DFT results

Cs3Au3P2 (R-3m, no. 166) ([11-20] axis strained uniaxially by +1.5%) was studied in DFT-r2SCAN, where its volume equals 32.8 Å³ per atom. Within HSE12, AgCr4NiSe8 (F-43m, no. 216) (remark: doubtful) is found to have a largest spin moment on one atom of 3.156 μB. Within DFT-PBEsol, Sc3CoPt2 (P4/mmm) (remark: without LO-TO splitting) is found to have a highest zone-center phonon frequency of 288 cm⁻¹. Within DFT (LDA), Rb4BeP2 (R-3m) is found to have a formation energy of -0.38 eV per atom. Within HISS, PdAu7 (Fm-3m, no. 225) is found to have a lowest optical phonon at the zone centre (negative if imaginary) of 60.78 cm⁻¹. Within PET-OMat-S (machine-learned potential), Sc2ZnC (P63/mmc, no. 194) is found to have a lowest optical phonon at the zone centre (negative if imaginary) of 46.59 cm⁻¹. Li3LaBi2 (P-3m1, no. 164) was studied in DFT (LDA), where its volume equals 22.9 Å³ per atom. Experiment gives it a volume of 24.06 Å³/atom (200 K, diffraction). Ga2AlP2As (Cm, no. 8) ([100] axis strained uniaxially by +0.8%) was studied in DFT-r2SCAN, where its longest distance from Al to its first shell of neighbours equals 2.429 Å and its mean transverse strain equals -0.180 %. KLi2Cu3P2 (R-3m, no. 166) was studied in r2SCAN+rVV10 (remark: doubtful: the gap is so narrow that the bands may be inverted), where its mean electron effective mass equals 0.08 electron masses. CdPbSe2 (P4/mmm, no. 123) was studied in vdW-DF2, where its elastic constant C13 equals 21.08 GPa, its elastic constant C33 equals 93.06 GPa, its elastic constant C44 equals 16.47 GPa, its Poisson's ratio (Hill average) equals 0.285, its longitudinal speed of sound in a polycrystal equals 3.388 km/s and its transverse speed of sound in a polycrystal equals 1.859 km/s. Zn3InAlS6 (R3, no. 146) was studied in r2SCAN+D4, where its hole mass (harmonic mean over directions) equals 0.721 m_e. Within DFT-r2SCAN, ScSi2NbO8 (I-4m2, no. 119) is found to have a mean electron effective mass of 2.12 electron masses. Sb4Te4SeS (P2/m, no. 10) was studied in MACE-MPA-0+D3(BJ) (machine-learned potential), where its lowest optical phonon at the zone centre (negative if imaginary) equals 49.68 cm⁻¹. ordered Mg0.5Zn0.5Rh (Fm-3m, no. 225) (fixed MgRh2Si cell) was studied in DFT-HSE06, where its calculated band gap equals 0.00 eV. Within PET-OMAD-S (machine-learned potential), wurtzite indium(III) phosphide (P63mc, no. 186) ((10-10) plane strained biaxially by -3%) is found to have a volume of 24.5 Å³ per atom. In the lab, unstrained InP (F-43m) shows a volume of 25.41 Å³/atom (diffraction). Within DFT-PBEsol, Ir2CoNi (C2/m, no. 12) ([100] axis strained uniaxially by -0.75%) (remark: without LO-TO splitting) is found to have a highest zone-center phonon frequency of 272 cm⁻¹. CaCuTeF (P4/nmm, no. 129) ((001) plane strained biaxially by -1.5%) was studied in LAK, where its energy relative to the unstrained cell equals 3.009 meV/atom and its mean in-plane stress, positive in tension equals -1.646 GPa. Within rev-vdW-DF2, TaNb2S2Se4 (P3m1, no. 156) is found to have a density of states within about 0.2 eV of the Fermi level of 0.620 states/eV per atom. PoSe2 (C2/m, no. 12) was studied in r2SCAN+D3(BJ) (remark: doubtful), where its mean electron effective mass equals 0.18 electron masses. K2BaTa2O7 (I4/mmm, no. 139) was studied in HSE03, where its calculated band gap equals 3.23 eV. Ga2O3 (gallium(III) oxide) (R3m, no. 160) ((0001) plane strained biaxially by -1%) was studied in B1WC, where its calculated smallest direct gap equals 3.593 eV. In the lab, unstrained Ga2O3 (β, C2/m) shows a smallest direct gap of 4.9 eV (ARPES). Within SCAN+rVV10, NaBiTi2O6 (bismuth sodium titanate) (Imm2, no. 44) is found to have a calculated smallest direct gap of 2.811 eV. In experiments on Bi0.5Na0.5TiO3 (rhombohedral perovskite, R3c), the band gap is 3.07 eV (powder, UV-vis absorption). Within PBEsol+DMFT, CdMnTe2 (Pmm2, no. 25) (fixed CdZnTe2 cell) is found to have a largest lasting moment of a d shell in the paramagnet of 4.792 μB and a largest instantaneous moment of a d shell of 4.813 μB. Within PET-MAD-S 1.6+D3(BJ) (machine-learned potential), Fr2TlScCl6 (Fm-3m, no. 225) is found to have a lowest optical phonon at the zone centre (negative if imaginary) of 12.70 cm⁻¹. Within MACE-MPA-0 (machine-learned potential), HgCd3STe3 (P3m1, no. 156) is found to have a lowest optical phonon at the zone centre (negative if imaginary) of 21.49 cm⁻¹. Mg7Se6Te (R3m, no. 160) was studied in DFT-HSE06, where its mean electron effective mass equals 0.21 electron masses. Within SCAN, ZrVMo (Imma, no. 74) (remark: doubtful: it includes the strain energy of another functional's geometry) is found to have a formation energy of -0.13 eV per atom. ScMoN3 (Cmcm, no. 63) was studied in DFT-PBEsol, where its mean electron effective mass equals 0.69 electron masses. Within DFT-HSE06, wurtzite MgTe (P63mc) (remark: doubtful: it includes the strain energy of another functional's geometry) is found to have an energy relative to the zinc blende structure of -1.43 meV/atom. Within BEEF-vdW, RuWN (Imma, no. 74) is found to have a volume of 12.0 Å³ per atom. SrZn2Cl6 (C2/m) was studied in AM05, where its mean electron effective mass equals 0.58 electron masses. Ba2BiTaO6 (C2/m) (+2% uniaxial strain along [001]) was studied in DFT-r2SCAN, where its lattice constant a equals 10.50 Å, its lattice constant b equals 5.994 Å, its lattice constant c equals 6.232 Å, its density equals 7.954 g/cm³, its mean distance to the nearest neighbour equals 2.179 Å and its shortest distance from O to its first shell of neighbours equals 1.994 Å.